Computed values

Sb2S2Te (space group R3m) by vdW-DF2 => cell volume per atom 30.5 Å^3/atom
BaSnN2 (space group I-42d) by rev-vdW-DF2 => cell volume per atom 19.0 Å^3/atom
YRu2GeSi (space group I4mm), +1% (001) biaxial strain by r2SCAN => cell volume per atom 17.3 Å^3/atom
AsSeCl (space group P63mc) by rev-vdW-DF2 => cell volume per atom 24.2 Å^3/atom
Ag2AlSn (space group P4/mmm) by PBEsol => cell volume per atom 18.6 Å^3/atom
TiIrBi (space group F-43m), at 2 GPa by vdW-DF-cx => cell volume per atom 20.1 Å^3/atom
Cd4Zn2SeS3Te2 (space group C2) by r2SCAN => cell volume per atom 26.7 Å^3/atom
TeSe2 (space group C2), at 2 GPa by r2SCAN+rVV10 => cell volume per atom 26.5 Å^3/atom
O3-NaTiO2 (space group R-3m) by PBEsol => cell volume per atom 10.4 Å^3/atom
NbNi2Mg (space group P4/mmm) by PBEsol => cell volume per atom 14.7 Å^3/atom
Pb2TeCl2 (space group C2/m) by rVV10 => cell volume per atom 32.5 Å^3/atom
NaMgBi (space group R-3m) by PET-MAD-S 1.6 (machine-learned potential) => cell volume per atom 30.3 Å^3/atom
RbScS2 (space group P63/mmc) by rev-vdW-DF2 => cell volume per atom 23.9 Å^3/atom; vs measured: RbScS2 (R-3m): volume 23.98 Å³/atom (293 K, diffraction)
Sc3Ag2 (space group P-3m1) by PET-OMat-S (machine-learned potential) => cell volume per atom 22.9 Å^3/atom
In5GaSb6 (space group P31m) by PET-MAD-S 1.6 (machine-learned potential) => cell volume per atom 33.9 Å^3/atom
TaNbRu (space group I4mm) by r2SCAN => cell volume per atom 16.5 Å^3/atom